PBEsol+DMFT predicts that Li on the Ni site (site 3 of 5) in CoNi5Pd2 (R3m, rhombohedral) (20% Li substitution) has a largest persistent d-electron local moment in the paramagnet of 1.514 Bohr magnetons and a largest equal-time local magnetic moment of any d shell of 1.854 Bohr magnetons.
mBJ gives Rh on the Sc site in rhombohedral CuO2Sc (substituted fraction x = 1/7) a computed widest band gap in the vicinity of the Fermi level of 1.998 eV and a computed energy separation between the highest filled and lowest empty states of 1.998 eV. Measurements on undoped CuO2Sc (3-layer polytype, R-3m) find an optical gap of 3.88 eV (powder, UV-vis absorption spectra).